Within HSE06 hybrid DFT, Mg2Hg2Se3Te in R3m is found to have a computed direct band gap of 0.391 eV.
Within PET-OMat-S (machine-learned potential), K2GeClBr5 in I4mm is found to have a formation energy per atom of -1.26 eV atom⁻¹.
Al2In2BP5 in Cm, no. 8 (-1.2% (010) biaxial strain) was studied in GW (G0W0@r2SCAN), where its computed direct band gap equals 1.546 eV.
PtPdTm2As2 in P-4m2, no. 115 was studied in DFT (PBEsol), where its atomic volume equals 20.8 Å³ per atom.
Within OFR2, Cu9Mn2Sb in P4/mmm, no. 123 (under 1.5 GPa pressure) is found to have an electronic DOS in a window of about ±0.4 eV centered on the Fermi energy of 0.449 states/eV per atom, a spin polarisation near the Fermi level of -38.73 % and a maximum local spin moment of 3.811 μB.
Within SCAN, Pb3ZnPt4Y2 in P-4m2, no. 115 (in the unit cell of Y2Pt4ZnGa3) is found to have an electronic DOS in a window of about ±0.2 eV centered on the Fermi energy of 0.464 states/eV per atom.
ordered Mg0.8Cd0.2Se0.4Te0.6 in R3m, no. 160 was studied in SG4, where its effective mass of electrons equals 0.16 mₑ.
VZrS2Se2 in P-3m1, no. 164 (-1% (0001) biaxial strain) was studied in rev-vdW-DF2 (remark: doubtful: the average over energy may be far from the value at the Fermi level itself, and can even change the other way), where its electronic DOS in a window of about ±0.2 eV centered on the Fermi energy equals 0.346 states/eV per atom.
Within PBEsol+DMFT, Mn3Mg3Se2Te4 in P3m1, no. 156 is found to have a largest screened d-shell local moment in the paramagnetic phase of 4.787 μB and a max. instantaneous d moment of 4.809 μB.
Within r2SCAN+rVV10, SnVTeS2Se in Cm, no. 8 is found to have a formation energy per atom of -0.57 eV atom⁻¹.
MgSrSi in Pnma, no. 62 (+2% [100] uniaxial strain) was studied in HSE06 hybrid DFT, where its cell length a equals 7.960 Å, its b equals 4.583 Å, its cell parameter along the c axis equals 8.411 Å, its D_calc equals 3.031 g/cm^3, its average nearest-neighbor distance equals 2.940 Å and its shortest Mg nearest-neighbour distance equals 2.778 Å.
Within r2SCAN meta-GGA, TiV4C5 in R-3m, no. 166 (-1% (0001) biaxial strain) is found to have a strain along the (0001) plane normal of 0.558 %.
Within PBEsol+DMFT, CrIr in P4/mmm is found to have a largest screened d-shell local moment in the paramagnetic phase of 0.557 μB, a max. instantaneous d moment of 2.126 μB and a quasiparticle mass enhancement 1/Z of 1.470.
Within HSE06@PBE, In2HgS4 in I-4, no. 82 is found to have a computed direct band gap of 1.999 eV. Experiment gives In2HgS4 (Fd-3m) a smallest direct gap of 1.75 eV (optical reflection).
Ni9CrSc2 in P4/mmm, no. 123 (+1% [001] uniaxial strain) was studied in DFT (PBEsol), where its cell length a equals 3.578 Å, its cell parameter along the c axis equals 10.93 Å, its D_calc equals 7.955 g/cm^3, its average nearest-neighbor distance equals 2.483 Å, its shortest Ni nearest-neighbour distance equals 2.435 Å and its maximum first-shell bond length around nickel equals 2.658 Å.
Within DFT (PBEsol), Co3WSi4 in R3, no. 146 is found to have an electronic DOS in a window of about ±0.2 eV centered on the Fermi energy of 0.743 states/eV per atom.
TaLi7O6 in R3, no. 146 (+1% (10-10) biaxial strain) was studied in evGW0@r2SCAN, where its computed direct band gap equals 7.584 eV.
HfPt2S3Se3 in Cm (on the lattice of TiPt2S3Se3) was studied in r2SCAN+rVV10, where its computed band gap E_g equals 0.00 eV.
TaMoIrRh in Pmmm (on the lattice of WMoIrRh) was studied in DFT (PBEsol), where its electronic DOS in a window of about ±0.2 eV centered on the Fermi energy equals 0.767 states/eV per atom, its shear modulus (VRH average) equals 150.0 GPa, its E_Hill equals 392.3 GPa, its Hill-averaged Poisson ratio equals 0.307, its polycrystalline longitudinal elastic wave velocity v_l equals 5.737 km/s and its polycrystalline transverse sound velocity equals 3.025 km/s.
GeGaF5 in C2/c, no. 15 was studied in DFT (PBEsol), where its effective mass of electrons equals 0.79 mₑ.
C7H6ClNO4S in P-1, no. 2 (-1% [001] uniaxial strain) was studied in r2SCAN+D3(BJ), where its atomic volume equals 10.8 Å³ per atom. Experimentally, unstrained C7H6ClNO4S (P-1) has a volume of 11.39 Å³/atom (298 K, diffraction).
CoHf4Zr in P4/mmm, no. 123 was studied in TM, where its electronic DOS in a window of about ±0.2 eV centered on the Fermi energy equals 1.097 states/eV per atom.
ScZr2In3 in Cmmm (-3.6% biaxial strain in the (010) plane) was studied in MACE-MPA-0 (machine-learned potential), where its atomic volume equals 21.5 Å³ per atom.
BiScCd in P4/nmm, no. 129 was studied in DFT (PBEsol), where its atomic volume equals 25.4 Å³ per atom.
TlCdSbS in R3m, no. 160 was studied in MACE-MPA-0 (machine-learned potential), where its lowest optical-branch frequency at the BZ center (negative for an imaginary mode) equals 33.24 1/cm.
Within DFT (PBEsol), CuAg2PO4 in P1, no. 1 (-0.8% [001] uniaxial strain) is found to have an effective mass of electrons of 1.07 mₑ.
NiIrCrTa in Pmmm, no. 47 was studied in HSE03, where its computed band gap E_g equals 0.00 eV.
AuRh2Ge in Fm-3m, no. 225 was studied in r2SCAN meta-GGA, where its formation energy per atom equals -0.11 eV atom⁻¹.
Al5Ni2Co2Rh in P4/mmm, no. 123 was studied in HISS, where its C33 equals 342.7 GPa, its C44 equals 149.6 GPa, its Hill-averaged Poisson ratio equals 0.230, its polycrystalline longitudinal elastic wave velocity v_l equals 7.493 km/s, its polycrystalline transverse sound velocity equals 4.435 km/s and its Debye temperature Θ_D from the average sound velocity equals 645.6 K.
Sc4RhAu2Ga in R-3m (at 6 GPa) was studied in r2SCAN meta-GGA, where its atomic volume equals 17.8 Å³ per atom.
Within r2SCAN meta-GGA, Ru3NbO8 in C2/m, no. 12 (under 10 GPa pressure) is found to have an electronic DOS in a window of about ±0.4 eV centered on the Fermi energy of 0.619 states/eV per atom.
monoclinic AgCNS (-1.5% (100) biaxial strain) was studied in DFT (PBEsol) (remark: doubtful: it relaxed to a cell whose proportions differ from the given one's by over 8%), where its atomic volume equals 17.2 Å³ per atom. Measurements on unstrained AgCNS (C2/c) find a volume of 18.00 Å³/atom (293 K, diffraction).